{"formula": "CoNi2Pt", "sg": "P4/mmm", "xc": "DFT (r2SCAN)", "modulus of the nickel nuclear quadrupole coupling e²Qq/h [MHz]": 6.17, "highest nuclear quadrupole resonance frequency of nickel [MHz]": 3.33}
{"formula": "powellite (calcium molybdate)", "xc": "DFT (r2SCAN)", "modulus of the molybdenum nuclear quadrupole coupling e²Qq/h [MHz]": 3.47, "highest nuclear quadrupole resonance frequency of molybdenum [MHz]": 1.04, "main component V_zz of the EFG tensor at O [×10²¹ V/m²]": 2.75, "(V_xx − V_yy)/V_zz at the O site": 0.44, "modulus of the oxygen nuclear quadrupole coupling e²Qq/h [MHz]": 1.70, "highest nuclear quadrupole resonance frequency of oxygen [MHz]": 0.493, "measured": "quadrupole coupling = 2.94 MHz (for Mo, for ⁹⁵Mo)"}